1. rutile VO2 (P42/mnm): MACE-MPA-0 (machine-learned potential) (remark: doubtful: it relaxed to a cell whose proportions differ from the given one's by over 8%) atomic volume 10 Å³/atom [measured: volume 9.77 Å³/atom (diffraction)]
2. tetragonal zirconium hafnium nitride (ZrHfN2) (P4/mmm): PBEsol atomic volume 12 Å³/atom
3. rhombohedral scandium (Sc) (R-3m), (0001) biaxial strain, ε = +2%: PET-MAD-S 1.6 (machine-learned potential) atomic volume 26 Å³/atom [measured: unstrained Sc (P63/mmc): volume 24.81 Å³/atom (diffraction)]
4. monoclinic intermetallic RhCoPt2 (C2/m): SevenNet-l3i5 (machine-learned potential) atomic volume 14 Å³/atom